Simulation summary

With evGW@r2SCAN, we obtain for KBa₂BiO₅ (space group Immm) a computed bandgap of 3.74 eV.
With PBEsol, we obtain for AlB (space group R-3m) (lattice fixed to that of MgB) a computed bandgap of 0.00 eV.
With PBEsol, we obtain for BaSrBr₂I₂ (space group Imma) a computed bandgap of 3.44 eV.
In experiments on Ga0.25Al0.75N (alloy, wurtzite, P63mc), the band gap is 5.25 eV (film, 300 K, deep-UV photoluminescence). Calculations on ordered Ga₀.₂₅Al₀.₇₅N (space group P-43m) ((001) in-plane biaxial strain of +0.75%) with RS-DDH yield a computed bandgap of 4.93 eV.
With HSE06, we obtain for YIn₃Cu₄O₈ (space group R-3m) a computed bandgap of 2.15 eV.
Calculations on SnPt₂SSe₅ (space group P3m1) with HSE06 yield a computed bandgap of 0.60 eV.
With LDA, we obtain for CsKNa₂Te₂ (space group P-3m1) a computed bandgap of 1.78 eV.
With HSE06, we obtain for Pb₄MgS₄Se (space group R-3m) a computed bandgap of 0.71 eV.
Calculations on K₂ScO₆Cl (space group Fm-3m) with evGW0@r2SCAN yield a computed bandgap of 3.34 eV.
With LDA, we obtain for IrNi5 (space group Cmmm) a computed bandgap of 0.00 eV.
Calculations on In₃AlAs₂Sb₂ (space group Cmm2) (uniaxially strained by +0.5% along [010]) with HSE06 yield a computed bandgap of 0.50 eV.
Experiment gives unstrained Ba3Lu4O9 (R3) a band gap of 5.64 eV (powder, diffuse reflectance). With HISS+SOC, we obtain for Ba₃Lu₄O₉ (space group R3) (+2.25% [1-100]/[0001] shear strain) a computed bandgap of 5.69 eV.
Calculations on YTlGeI6 (space group P312) with PBE0 yield a computed bandgap of 4.08 eV.
With r2SCANh, we obtain for ScSbNi₂O₆ (space group R3) ((11-20) in-plane biaxial strain of -0.5%) (remark: not the ground state) a computed bandgap of 3.90 eV.
Calculations on ordered In₀.₈Al₀.₂As (space group R3m) with r2SCANh yield a computed bandgap of 0.90 eV.
Calculations on ZrTiGe₂O₈ (space group Immm) with r2SCAN+D3(BJ)-ATM yield a computed bandgap of 1.95 eV.